Calculated properties

CuO28P8Zr3 in P1 by PBE0 => computed Eg 2.2 eV
Ca3V2O8 (tricalcium divanadate) in C2/c by HSE06 hybrid DFT => computed Eg 5.1 eV; vs lab value: Ca3V2O8 (R3c): band gap = 3.55 eV (powder, UV-vis diffuse reflectance)
BeCaO2 in I-42d by HSE06 hybrid DFT => computed Eg 6.7 eV
MoO12Sc6 in R-3 by DD-r2SCANH with spin-orbit coupling => computed Eg 4.3 eV
Zn2OSe in I-42d by r2SCANh => computed Eg 1.8 eV
GaGeNaS4 in P21/c by HSE06 hybrid DFT => computed Eg 3.7 eV
cubic barium tin oxide in Pm-3m by DD-r2SCANH with spin-orbit coupling => computed Eg 3.7 eV; vs lab value: band gap = 3.2 eV (perovskite)
Cl4Rb2Se in P4/mmm by DD-r2SCANH with spin-orbit coupling => computed Eg 4.7 eV
Ba2Cu2HfS5 in C2/m by HSE06 hybrid DFT => computed Eg 1.1 eV
Ca8Ge7MnO24 in P-1 by r2SCANh => computed Eg 3.4 eV
In24RhAs7Se24 in Cm by HSE06 hybrid DFT => computed Eg 1.1 eV
MgAl2O4 (magnesium aluminum oxide) in P21/c by an optimally tuned hybrid => computed Eg 7.7 eV
Ge2Ni2Tm in I4/mmm by r2SCAN meta-GGA (remark: 4f levels left out) => computed Eg 0.0 eV
C2CaO6Sr in Pmc21 by G0W0 with spin-orbit coupling => computed Eg 8.3 eV
AsS2Sc3 in Immm by HSE06 with spin-orbit coupling => computed Eg 0.0 eV
Li2O9W2Zn2 in P-3c1 by HSE06 hybrid DFT => computed Eg 4.3 eV
B3Ca4LiN6 in Im-3m by GW (G₀W₀@r2SCAN) => computed Eg 4.1 eV
O3SZn4 in I-42m by HSE06 hybrid DFT => computed Eg 2.4 eV
Ca7CuF48Nb8 in P-1 by HSE06 hybrid DFT => computed Eg 0.0 eV
Ca2(O2)F2 in C2/m by an optimally tuned hybrid => computed Eg 8.2 eV
Cd2SSe in P3m1 by HSE06 hybrid DFT => computed Eg 1.7 eV
CuScSe2 in P3m1 by HSE06 hybrid DFT => computed Eg 1.6 eV
Ga4P3Sb in I-42m by HSE06 hybrid DFT => computed Eg 1.6 eV
O16P4WY3 in P1 by HSE06 hybrid DFT => computed Eg 3.7 eV